Calculated properties

Sc8C3Se3O (R-3m, no. 166), phosphorus-for-carbon substitution, site fraction 1/6 by DFT-HSE06 -> mean density of states in a window of roughly ±0.4 eV centred on EF 0.284 states/eV per atom
LaCoSb2 (100) surface (P4/nmm, no. 129), 10.9 Å thick by WC -> calculated energy gap 0.00 eV
GeS (germanium monosulfide) (P3m1, no. 156), 2D form, layer number N = 1 by DFT-HSE06 -> calculated energy gap 3.26 eV [observed: GeS (Pnma): band gap = 1.6 eV (nanostructure, 60 layers, absorption edge)]
In4Te3S (Fmm2, no. 42) by DFT-PBEsol (remark: doubtful: the cell and its end members may not have kept one structure) -> formation energy referenced to the I4/mcm phases of InTe and InS 18.63 meV atom⁻¹
orthorhombic silver aluminate, niobium-for-aluminum substitution, site fraction 1/8 by DFT-PBEsol -> substitution energy E_sub 1.76 eV
Ba4BiI5 (Immm, no. 71) by MACE-MPA-0 (machine-learned potential) -> bulk modulus B0 16 GPa
YPt2Cu2 (I4/mmm, no. 139) by MACE-MPA-0 (machine-learned potential) -> V/N 17.6 A^3/atom
h-lithium manganese borate by PBEsol+DMFT (remark: not the ground state) -> maximum PM-phase persistent d-shell moment 4.850 Bohr magnetons, largest unscreened (instantaneous) d-shell local moment 4.865 Bohr magnetons
La3TiPd12 (P4/mmm, no. 123), hafnium-for-lanthanum substitution (site 1 of 2), site fraction 1/6 by DFT-r2SCAN -> a-axis length 4.109 Å, lattice constant c 16.31 Å, mean dopant–neighbour distance over the 12 closest atoms 2.855 Å, atomic volume change ΔΩ/Ω0 -2.041 %
TiCu3S4 (P-43m), neutral Ti vacancy, 32-atom cell, from the pure elements by PET-OMat-S (machine-learned potential) -> energy of formation 5.93 eV
HfZr5In4 (110) surface (P4/mmm, no. 123), 4.4 Å thick by DFT-PBEsol -> mean density of states in a window of roughly ±0.2 eV centred on EF 1.872 states/eV per atom
Mg2C (dimagnesium carbide) (Fm-3m, no. 225), (111) facet, 18.8 Å thick by GW (G0W0 from r2SCAN) -> calculated energy gap 1.72 eV
Sr2Ir3AgGe4 (C222, no. 21), neutral iridium vacancy (4-fold site), supercell of 30 atoms by DFT-HSE06 -> mean density of states in a window of roughly ±0.4 eV centred on EF 0.471 states/eV per atom
VPt2SSe5, sheet by GAM (remark: doubtful) -> ionization potential 5.11 eV
AgSn4Sb5 (I4/mmm), neutral Sn-on-Ag antisite, 50-atom cell, from the pure elements by DFT-HSE06 (remark: doubtful: it includes the strain energy of another functional's geometry) -> energy of formation -0.78 eV
Au4CuGa (010) surface (Cmmm, no. 65), 10.9 Å thick by r2SCAN+D3(BJ)-ATM -> surface energy 1.09 J/m^2
MoPt2 (110) surface (Immm, no. 71), 9.0 Å thick by r2SCAN+SOC -> calculated energy gap 0.00 eV
Hf3Mo2Pd (Cmmm, no. 65) by DFT-r2SCAN -> formation energy -0.28 eV atom⁻¹
Fe5GaAl2 (I4/mmm, no. 139), neutral aluminum-on-gallium antisite, 32-atom host supercell, chemical potentials taken from the elemental phases by DFT-HSE06 (remark: doubtful: it includes the strain energy of another functional's geometry) -> energy of formation -0.25 eV
LaNi2SnP (100) surface (P4/nmm, no. 129), 4.3 Å thick by vdW-DF-cx (remark: doubtful) -> mean density of states in a window of roughly ±0.2 eV centred on EF 0.807 states/eV per atom
Ti3In, (10-10) thin film, thickness ~10 Å, Sn replacing the outermost In atoms by DFT-PBEsol -> work function 4.35 eV
Fe14CoNi (I4/mmm) by MEAM (force field) -> Hill-averaged shear modulus GH 80.15 GPa, Hill-averaged Young's modulus 209.3 GPa, max. Γ phonon freq. (computed cell) 287.5 cm-1, isotropic Poisson ratio (VRH) 0.306
YRh2Zn2 (101) surface (P4/mbm, no. 127), 11.2 Å thick by DFT-HSE06 -> calculated energy gap 0.00 eV
MoRu6Co3 (P3m1), Ir substituting for Co (next to 9 Co and 3 Mo), 11.1% Ir by DFT-r2SCAN -> mean density of states in a window of roughly ±0.4 eV centred on EF 0.914 states/eV per atom, spin polarization near the Fermi level -14.98 %, total magnetic moment per cell 14.41 Bohr magnetons, max. atomic spin moment ms 1.887 Bohr magnetons
MoPt3Ni3 (0001) surface (P63/m, no. 176), 6.4 Å thick by DFT-r2SCAN -> mean nearest-neighbor separation 2.528 Å, geometric slab thickness excluding atomic radii 4.385 Å, shortest interatomic distance 2.471 Å
HgZnSeTe (P1, no. 1), neutral zinc vacancy (next to 2 Se and 2 Te), 32-atom host supercell, chemical potentials taken from the elemental phases by DFT-PBEsol -> energy of formation 2.33 eV
Lu2SeS (P4/mmm, no. 123) by DFT-HSE06 -> mean density of states in a window of roughly ±0.4 eV centred on EF 0.353 states/eV per atom, formation energy referenced to the Fm-3m phases of LuS and LuSe 28.14 meV atom⁻¹
ZnInPS (R3m, no. 160) by r2SCAN+D3(BJ) -> V/N 22.6 A^3/atom
Zn4Al3 (0001) surface (P63/m, no. 176), 6.9 Å thick by DFT-r2SCAN -> surface energy 0.58 J/m^2
Zn4SSe3 (I-42m, no. 121), neutral selenium-on-sulfur antisite, supercell of 32 atoms by DFT-r2SCAN -> mean outward relaxation of the nearest neighbours around the defect 0.085 Å, max. displacement of host atoms 0.086 Å
Sc2GeS (R-3m) by DFT-PBEsol -> lowest zone-center optical phonon frequency (negative if imaginary) 189.5 cm-1
Au3Ag2In4 (P3m1, no. 156), neutral indium-on-gold antisite (next to 4 Ag and 4 In), supercell of 36 atoms by optB88-vdW -> mean density of states in a window of roughly ±0.4 eV centred on EF 0.344 states/eV per atom